Computed values

compound, symmetry, case, experiment, method, remark, static dielectric constant κ
LiBr, P63/mmc, -, LiBr (Fm-3m): static permittivity = 13.2 (table mostly at 300 K), DFT (PBE), -, 14.2
SnSiO4, I41md, -, -, DFT-LDA, -, 23.1
4H-SiC, -, +2.4% uniaxial strain along [1-100], "unstrained SiC (4H, P63mc): static permittivity = 9.8 (300 K)", DFT (PBEsol), -, 10.8
Al4PAs3, R3m, +1.5% biaxial strain in the (0001) plane, -, DFT (PBEsol), -, 11.5
SnSi7C8, Pm, +2.25% shear strain between [010] and [001], -, r2SCAN meta-GGA, -, 10.4
AlN, F-43m, -0.8% biaxial strain in the (110) plane, "AlN (F-43m): static permittivity = 8.07 (film, from the ellipsometric dielectric function)", DFT (PBE), -, 8.5
vacancy-ordered double perovskite Cs2SnBr6, Fm-3m, -, -, DFT (PBEsol), doubtful, 6.8
hexagonal La2O3, P-3m1, -2% biaxial strain in the (0001) plane, unstrained La2O3 (P-3m1): static permittivity = 30 (approximate value), DFT (PBEsol), -, 24.5
anatase-type ZrO2, -, -1.5% uniaxial strain along [001], ZrO2 (phase not stated): static permittivity = 25 (gate dielectric), DFT (PBEsol), -, 15.9
MgZnO2, R3m, -, -, r2SCAN+D3(BJ)-ATM, -, 7.0
GaAlP2, P-4m2, -2.4% biaxial strain in the (100) plane, -, DFT (PBEsol), doubtful, 11.4
PbFCl-type SrFCl, -, "+3% uniaxial strain along [100], other dimensions held", unstrained SrFCl (P4/nmm): static permittivity = 8.2 (in the basal plane), DFT (PBEsol), -, 9.7
Al2CS, R3m, -, -, DFT (PBE), -, 11.2
hexagonal diamond Si, P63/mmc, -2.25% biaxial strain in the (0001) plane, unstrained Si (Fd-3m): static permittivity = 11.8 (298 K), DFT (PBEsol), -, 13.5
K2PdC2, P-3m1, -1.5% biaxial strain in the (10-10) plane, -, DFT (PBEsol), doubtful, 11.9
zinc-blende GaP, F-43m, on the lattice of AlP, "unstrained GaP (cubic, F-43m): static permittivity = 11.1", DFT-LDA, -, 12.9
Na6S5O, P31m, -, -, r2SCAN meta-GGA, -, 8.0
Zn4S3Se, P3m1, +0.5% biaxial strain in the (11-20) plane, -, DFT (PBEsol), -, 9.4
alpha-quartz BeF2, P3121, -, -, DFT (PBEsol), -, 3.4
periclase (MgO), -, -, static permittivity = 9.8 (at 10 GHz), DFT (PBE), -, 11.1
Al4PAs2Sb, Pmm2, +1% biaxial strain in the (001) plane, -, DFT (PBEsol), doubtful, 12.2
GeO2, P6222, on the lattice of TiO2, "unstrained GeO2 (P42/mnm): static permittivity = 14.5 (single crystal, in the basal plane, infrared reflectance)", r2SCAN meta-GGA, -, 6.4
Ba2AlNbO6, Fm-3m, -, -, DFT (PBEsol), -, 25.8
alpha-PbO2-type SnO2, Pbcn, -, "SnO2 (cassiterite, P42/mnm): static permittivity = 14 (natural mineral grains)", DFT (PBEsol), doubtful, 12.9